First-principles data

## ordered Zn0.2Cd0.8S0.4Se0.6 (R3m, #160)
r2SCAN meta-GGA results
remark: doubtful
ε(0): 10.1

## Al2BeTe3Se (P1, #1), -1.5% uniaxial strain along [100]
r2SCAN meta-GGA results
ε(0): 9.0

## InCaO2I (C2/m, #12)
r2SCAN+D3(BJ)-ATM results
ε(0): 9.3

## WAlYO6 (P312, #149)
DFT (PBEsol) results
ε(0): 23.8

## ZnMgRb2STe2 (Cm, #8)
r2SCAN meta-GGA results
ε(0): 8.8

## Zn2Mg2SO3 (Cm, #8)
DFT (PBEsol) results
remark: doubtful
ε(0): 8.7

## Ruddlesden-Popper TiSr2O4 (I4/mmm, #139), +1.2% shear strain between [110] and [001]
r2SCAN meta-GGA results
ε(0): 59.2
observed: unstrained TiSr2O4 (tetragonal Ruddlesden-Popper n=1, I4/mmm): static permittivity 39.41 (ceramic, Hakki-Coleman dielectric resonator)

## ordered MgGe0.5Si0.5P2 (I-4, #82)
r2SCAN+D3(BJ)-ATM results
ε(0): 10.3

## GaAlBaB2O7 (R3, #146), +2.4% uniaxial strain along [11-20], other dimensions held
r2SCAN meta-GGA results
ε(0): 6.4

## zinc blende MgTe, +4.5% shear strain between [001] and [110]
DFT (PBEsol) results
ε(0): 8.0
observed: unstrained MgTe (β, wurtzite, P63mc): static permittivity 6.1

## rock-salt SrO (Fm-3m), +0.8% biaxial strain in the (001) plane
DFT-LDA results
ε(0): 19.3
observed: unstrained SrO (Fm-3m): static permittivity 13.3 (273 K, dielectric measurement at 2 MHz)

## CaBePH (P3m1)
DFT (PBEsol) results
ε(0): 14.6

## TaScO4 (I-4m2, #119)
DFT (PBEsol) results
ε(0): 33.1

## AlNbO4 (Pnc2)
DFT (PBEsol) results
ε(0): 23.2
observed: AlNbO4 (C2/m): static permittivity 12 (ceramic, microwave frequency)

## t-NbLaO4, +3% uniaxial strain along [001]
r2SCAN meta-GGA results
ε(0): 16.6
observed: unstrained NbLaO4 (phase not stated): static permittivity 19.3 (ceramic, sintered at 1250 C)

## LuCsSe2 (P6_3/mmc, #194), on the lattice of CsLuS2
r2SCAN+D3(BJ)-ATM results
ε(0): 10.2

## GaB5P6 (P31m, #157)
r2SCAN meta-GGA results
remark: doubtful
ε(0): 9.4

## BiScLu2O6 (R3, #146)
r2SCAN meta-GGA results
ε(0): 26.8

## half-Heusler TiPtGe (F-43m), +0.75% uniaxial strain along [110]
r2SCAN meta-GGA results
ε(0): 22.6

## K2NaIrH6 (Fm-3m), +1.6% biaxial strain in the (110) plane
r2SCAN meta-GGA results
ε(0): 8.5

## NbLaCa2O6 (R3, #146), at 4 GPa
r2SCAN meta-GGA results
ε(0): 19.4
observed: NbLaCa2O6 (P21/c) at ambient pressure: static permittivity 20.6 (ceramic, at 9.4 GHz)

## Mg3RbCsSiAs4 (P2, #3)
r2SCAN meta-GGA results
ε(0): 11.8

## Li2SiS3 (Cc)
DFT (PBEsol) results
ε(0): 7.1

## NaGeCl3 (R3c, #161), +2.25% biaxial strain in the (0001) plane, other dimensions held
DFT (PBEsol) results
ε(0): 6.4